Q: What does r²SCAN give for the (111) face of chromium germanide Cr3Ge [#123]?
A: The E_vac − E_F is 4.45 eV.

Task: estimate the HSE06 result for the strontium vanadium antimonide Sr3VSb3 [#64].
Answer: calculated energy band gap 0.44 eV

Q: What does r²SCAN give for the cesium cadmium iron sulfide CsCd4Fe5S12 [#1]?
A: The net spin moment is 0.00 μB/atom.

Q: What does r2SCAN+rVV10 give for NiAs2S4 [#62]?
A: The maximum on-site magnetic moment is 1.34 μ_B, the saturation magnetisation μ_0M_s is 0.00 T and the energy advantage of parallel spin alignment over the best alternative arrangement is -30 meV per magnetic atom.

Q: What does AFQMC on the volume (with the RPA's size correction) give for Be2SiO4 [#122]?
A: The V_AFQMC is 8.16 A^3/atom, the relative change in cell volume on going from DFT to auxiliary-field QMC is 0.7 % and the auxiliary-field QMC bulk modulus B is 201 GPa.
In experiments on Be2SiO4 (R-3), the volume is 8.82 Å³/atom (diffraction). In experiments on Be2SiO4 (phenakite, R-3), the bulk modulus is 201 GPa (single crystal, isothermal, single-crystal XRD compression).

Q: What does r2SCAN+U give for BaCr2RuO6 [Pnma]?
A: The mass density is 5.19 g/cm³ and the energy above the lowest-energy combination of other phases is 36 meV/atom.

Q: What does r²SCAN give for NiIr [P4/mmm]?
A: The ΔE_f is 0.05 eV per atom.

Task: estimate the r²SCAN result for the barium ruthenium oxide Ba3RuO5 [#65] (remark: the magnetic order is undecided).
Answer: maximum on-site magnetic moment 1.17 μ_B, saturation magnetisation μ_0M_s 0.07 T, absolute value of the spin polarization at E_F 46 % and energy advantage of parallel spin alignment over the best alternative arrangement -1 meV per magnetic atom